DFT results

TiTa3N4 (space group P-6m2, #187), on the lattice of TiMo3N4
functional: PBEsol
average nearest-neighbor distance ⟨dNN⟩: 2.136 Å
average of the 6 shortest interatomic distances from the Ta site: 2.169 Å

InGa3P2Sb2 (space group R3m, #160)
functional: LDA
second-order elastic constant C44: 29.13 GPa
isotropic Poisson ratio (VRH): 0.267
empirically estimated Vickers hardness: 5.253 GPa
polycrystalline P-wave velocity: 4.570 km/s
polycrystalline shear wave velocity: 2.578 km/s
θD^el: 292.1 K

Au2ZnSiS4 (space group I-42m, #121)
functional: r2SCAN
computed Eg^dir: 0.773 eV

SrAu2Al3 (space group P6/mmm)
functional: PBEsol
second-order elastic constant C33: 198.8 GPa
second-order elastic constant C44: 49.78 GPa
isotropic Poisson ratio (VRH): 0.275
polycrystalline P-wave velocity: 4.385 km/s
polycrystalline shear wave velocity: 2.444 km/s
θD^el: 300.4 K

Ca5B3O9F (space group Cm, #8), -1.5% uniaxial strain along [010]
functional: DD-r²SCANH
computed energy gap: 8.07 eV

Rb4AgH5 (space group R-3m, #166)
functional: BLYP
volume per atom: 24.0 Å³/atom

HfTaMg2 (space group P4/mmm, #123)
functional: PET-OMat-S (machine-learned potential)
second-order elastic constant C44: 71.80 GPa
isotropic Poisson ratio (VRH): 0.315

In2GaAlSb4 (space group P-4m2, #115)
functional: LDA
compression modulus: 51 GPa

CdZn3Se3Te (space group R3m, #160)
functional: r²SCANh
computed energy gap: 1.57 eV

VSeBr (space group P21/m)
functional: r²SCAN+D3(BJ)+SOC
net magnetic moment μ: 0.67 μB/atom

SiSn (space group Pmm2, #25)
functional: PET-MAD-S 1.6 (machine-learned potential)
Tr(κL)/3 at 300 K: 28.11 W/mK
κl,avg (300 K, no isotope scattering): 30.86 W/mK

Na2BrCl (space group P4/mmm, #123), 1 + 1 superlattice
functional: PBEsol
Tr(κL)/3 at 300 K: 2.289 W/mK
basal-plane (⊥ c) lattice thermal conductivity at T = 300 K: 2.419 W/mK
κL along the c axis at 300 K: 2.029 W/mK
κl,avg (300 K, no isotope scattering): 2.299 W/mK

Cu2PbTe3 (space group Imm2), on the lattice of Cu2SnTe3
functional: HSE06
D(E) averaged from about 0.2 eV below to about 0.2 eV above EF: 0.102 states/eV per atom

B20 RuGe (space group P213, #198), +0.75% biaxial strain in the (111) plane
functional: HSE06
computed energy gap: 0.61 eV
observed: unstrained RuGe (B20 cubic, P213): band gap 0.15 eV (ceramic, electrical resistivity)

InSnSb (space group P63mc)
functional: PBEsol
remark: without LO-TO splitting
highest Γ-point phonon frequency: 133 cm-1

La3SbBiAs (space group C2/c, #15), at 1 GPa
functional: r2SCAN
wavenumber of the lowest-lying optical phonon at the Brillouin zone centre (negative if imaginary): 65.91 cm-1

Ge2STe3 (space group Cm, #8), +0.8% biaxial strain in the (001) plane
functional: HSE06+D3(BJ)
remark: doubtful: a label or description may not fit the structure that was computed
computed Eg^dir: 0.718 eV
total energy per atom referenced to zero strain: 0.766 meV atom⁻¹
average of the two in-plane principal stresses (tension taken as positive): 0.465 GPa

Cd3Mg2STe4 (space group R3m, #160)
functional: PET-OMAD-S (machine-learned potential)
second-order elastic constant C44: 10.98 GPa
isotropic Poisson ratio (VRH): 0.357
polycrystalline P-wave velocity: 3.438 km/s
polycrystalline shear wave velocity: 1.620 km/s
θD^el: 171.5 K

cooperite (PtS)
functional: HSE06
volume per atom: 18.6 Å³/atom
observed: volume 18.36 Å³/atom (diffraction)

ZrCrN (space group P4/nmm, #129)
functional: PBEsol
D(E) averaged from about 0.2 eV below to about 0.2 eV above EF: 0.576 states/eV per atom
Hill-averaged shear modulus GH: 115.7 GPa
E_VRH: 301.9 GPa
second-order elastic constant C11: 462.0 GPa
second-order elastic constant C12: 190.1 GPa
second-order elastic constant C13: 142.1 GPa

CdLaLuSiO6 (space group R3)
functional: PBEsol
θD^el: 401.2 K

InGa3AlSb5 (space group R3m, #160)
functional: PET-OMat-S (machine-learned potential)
remark: without LO-TO splitting
highest Γ-point phonon frequency: 309 cm-1

CsPdO6Cl (space group P312)
functional: LDA
computed Eg^dir: 1.661 eV

YMoN3 (space group Pmc21)
functional: PBEsol
polycrystalline shear wave velocity: 3.498 km/s
θD^el: 498.7 K